Compound & Space group & System & experiment & Method & Remark & Volume [Å³/atom] \\
\hline
AlAg2Ni & Pmm2 & at 12 GPa & - & GGA-PBEsol & - & 13.5 \\
monoclinic YSc$_2$GaN$_4$ & Cm & external pressure of 4 GPa & - & PET-OMat-S+D3(BJ) (machine-learned potential) & - & 11.5 \\
cubic MnRhIn$_2$ & Fm-3m & external pressure of 3 GPa & - & GGA-PBE & - & 17.1 \\
orthorhombic TiTaW$_2$ & Pmmm & - & - & GGA-PBEsol & - & 16.0 \\
hexagonal Ga$_2$ScN$_3$ & P6$_3$mc & +0.8% [11-20] uniaxial strain & - & CHGNet 0.3.0+D3(BJ) (machine-learned potential) & - & 12.4 \\
monoclinic SnSi$_6$C & Cm & - & - & GFN1-xTB (tight binding) & - & 19.5 \\
CsPbICl2 & P4/mmm & - & - & r2SCAN+D3(BJ) & - & 40.6 \\
zinc-blende AlN & - & - & AlN (P63mc): volume = 10.43 Å³/atom (diffraction) & r²SCAN & - & 10.4 \\
orthorhombic Si$_3$GeSn$_2$ & Imm2 & +1.6% [001] uniaxial strain & - & GGA-PBEsol & - & 24.9 \\
TlCuMnO2 & Pnma & - & - & PBE+U & - & 16.8 \\
monoclinic SiGe & P2$_1$ & - & - & GGA-PBE & - & 22.0 \\
orthorhombic WMo$_3$N$_4$ & Fmm2 & - & - & MACE-MPA-0 (machine-learned potential) & - & 9.9 \\
hexagonal TiMoN$_2$ & P6$_3$/mmc & external pressure of 12 GPa & - & GGA-PBEsol & - & 9.3 \\
tetragonal BiCuSeO & P4/nmm & external pressure of 2.5 GPa & - & DFT-LDA & - & 16.3 \\
tetragonal GeSi$_4$C$_5$ & I-4m2 & - & - & GGA-PBE & - & 10.8 \\
monoclinic GaAlN$_2$ & Pm & - & - & PET-MAD-S 1.6 (machine-learned potential) & - & 10.9 \\
cubic perovskite PbSnO$_3$ & - & external pressure of 4 GPa & PbSnO3 (Fd-3m) at ambient pressure: volume = 15.39 Å³/atom (diffraction) & SCAN & - & 13.2 \\
monoclinic Li$_4$MgGeO$_4$ & C2/m & - & - & GGA-PBEsol & - & 9.3 \\
orthorhombic Fe$_2$Co$_2$PtNi & Amm2 & (001) biaxial strain, ε = +2% & - & EAM (force field) & - & 11.6 \\
PtNiSi & F-43m & - & - & GGA-PBEsol & - & 13.7 \\
InGaAl2P4 & R3m & -1% biaxial strain in the (0001) plane & - & PET-OMAD-S (machine-learned potential) & - & 21.2 \\
orthorhombic TiMo$_2$CrB$_4$ & Amm2 & (100) biaxial strain, ε = +2% & - & GGA-PBE & - & 10.2 \\
hexagonal FePO$_4$ & P6$_4$22 & - & FePO4 (P3121): volume = 13.73 Å³/atom (diffraction) & PET-OMat-S (machine-learned potential) & not the ground state & 16.5 \\
hexagonal InGaN$_2$ & P6$_3$mc & external pressure of 2 GPa & - & GGA-PBEsol & - & 12.4 \\